Calculated properties

compound	space group	system	experimental value	method	result
BaSr3Mn4O12	P-3m1, trigonal	-	-	r²SCAN+U	maximum on-site magnetic moment 2.53 μB; magnetization 0.00 T; energy of the lowest non-ferromagnetic order relative to the ferromagnetic state -66 meV per magnetic atom
NiAs-type PtSn	P63/mmc, hexagonal	-	-	r²SCAN+rVV10	magnetization M 0.00 Bohr magnetons per atom
MgPdO3	R3c, rhombohedral	-	-	HSE06	birefringence Δn (λ = 193 nm, HSE06 bands) 0.061; HSE06 refractive index at 193 nm 0.93
SmBiV2W2O12	P21	-	-	r²SCAN+U	mean atomic volume 12.1 A^3/atom
potassium cuprate(III) (KCuO2)	C2/m, monoclinic	-	KCuO2 (Cmcm): volume 17.33 Å³/atom (diffraction)	r²SCAN+U	mean atomic volume 14.7 A^3/atom
BiSbS3	Pnma	-	-	HSE06+D3	calculated minimum vertical gap between the valence and conduction bands 1.62 eV; mass per unit volume 6.09 g cm⁻³; formation energy with respect to competing phases 2 meV per atom
LiAg2Zn	Fm-3m, cubic	spin-orbit: if heavy	-	phonons alone in r²SCAN, at 300 K	phonon contribution to the electrical resistivity at 300 K at the r2SCAN level, with any spin-orbit coupling (SOC) correction included 5.59 μΩ cm; conduction-electron mean free path at 300 K calculated with r2SCAN plus any correction for spin-orbit interaction 15.3 nm
Ta6Mo2FeBe3(01-14) surface	P-3m1, trigonal	-	-	r2SCAN	work function φ 4.62 eV
Be2Ga2O5	Ima2, orthorhombic	-	-	r²SCAN, for one domain at 0 K	magnitude of d33 along [001] 1.9 pC/N
rubidium magnesium hydride (RbMgH3)	P63/mmc, hexagonal	-	-	HSE06	calculated bandgap 4.39 eV
CuPdTe2	P-3m1, trigonal	-	-	r²SCAN, harmonic	softest optical mode frequency at the Γ point (r2SCAN, negative for an unstable mode) 70 1/cm; highest zone-centre mode frequency from r²SCAN, neglecting LO–TO splitting 170 1/cm; minimum r2SCAN phonon frequency at cell-doubling zone-boundary points (negative if imaginary) 38 1/cm; wavenumber of the largest imaginary mode at the r²SCAN level (written as negative, 0 if absent) 0 1/cm; r²SCAN maximum phonon frequency ω_max 174 1/cm; centre of gravity of the r²SCAN vibrational density of states 99 1/cm
Cs2TiMo3O12(10-10) surface	P321, trigonal	-	-	r2SCAN	VBM depth below vacuum 8.32 eV
Cs3TlCu4Ge4Se12	P4cc	temperature: 300	-	r2SCAN	r2SCAN BTE 4ph share of heat-carrying phonon scattering at T = 300 K 24.6 %; Λ50 at 300 K (phonon BTE, r2SCAN) 1.7 nm
chalcopyrite CuAlSe2	I-42d	-	-	HSE06	lattice thermal conductivity along the most conductive direction at 300 K from the Boltzmann transport equation with HSE06 5.80 W/(m K)
Na2Cd3GeTe3Se3(111) surface	P1, triclinic	-	-	r2SCAN	E_surf 0.29 J/m^2
TiNb2	P21/m, monoclinic	spin-orbit: if heavy	-	r2SCAN	logarithmic moment ω_log of the Eliashberg spectral function at the r2SCAN level, after any spin-orbit correction 13.9 meV; defect-free London length λL calculated with r2SCAN, including the spin-orbit correction if any 61 nm; clean-limit coherence length (r2SCAN, with any SOC correction) 14 nm; r2SCAN Fermi-surface spread of the superconducting gap Δk, including any spin-orbit correction 21 %; r2SCAN λ⟨ω²⟩ with spin-orbit correction where applied 332 meV²